SevenNet-l3i5 (machine-learned potential) predicts that Mg2Cu in P6222 has a formation energy of -0.11 eV/atom. Experimentally, Mg2Cu (Fddd) has a formation enthalpy of -28.8 kJ/mol (298 K).
WC gives AlBMn6Sb in #174 (ferromagnetic) (remark: doubtful: it includes the strain energy of another functional's geometry) a formation energy of -0.01 eV/atom.
GGA-PBE predicts that Co2MoP4V in #187 has a formation energy of -0.64 eV/atom.
MACE-MPA-0 (machine-learned potential) predicts that AgCu3Pd2Sn2 in R3m has a formation energy of -0.13 eV/atom.
GGA-PBEsol gives ZrHf2Nb in Pmm2 (remark: doubtful: it includes the strain energy of another functional's geometry) a formation energy of 0.13 eV/atom.
r2SCAN meta-GGA predicts that Hg3S2Se in #146 (remark: doubtful) has a formation energy of -0.20 eV/atom.
revPBE+D3(BJ) predicts that TlSbI4 in Cmmm has a formation energy of -0.69 eV/atom.
r2SCAN meta-GGA gives Ba2O6SnZr in #123 (remark: doubtful: it includes the strain energy of another functional's geometry) a formation energy of -3.06 eV/atom.
DFT-LDA gives WMoO6 in P4mm (remark: doubtful: it includes the strain energy of another functional's geometry) a formation energy of -2.32 eV/atom.
r2SCAN meta-GGA gives Cu2GaBiSe4 in I-4 (remark: doubtful: it includes the strain energy of another functional's geometry) a formation energy of -0.36 eV/atom.
GGA-PBEsol predicts that ordered Sn0.5Ge3.5Pb3 in #5 has a formation energy of 0.25 eV/atom.
DFT-LDA predicts that AsCHf2 in #166 has a formation energy of -1.00 eV/atom.
DFT-LDA gives PbSiP2 in R3m (remark: doubtful: it includes the strain energy of another functional's geometry) a formation energy of 0.08 eV/atom.
PBE+U gives F12K4Mn3Zn in #229 a formation energy of -2.98 eV/atom.
PET-OMat-S (machine-learned potential) gives Ni2MnGa in Fm-3m a formation energy of -0.30 eV/atom. When it is measured, the formation enthalpy is -0.309 eV per atom (give or take 0.04, by high-temperature direct reaction calorimetry).
PBE+D3(BJ) gives ReSSe in #160 a formation energy of -0.27 eV/atom.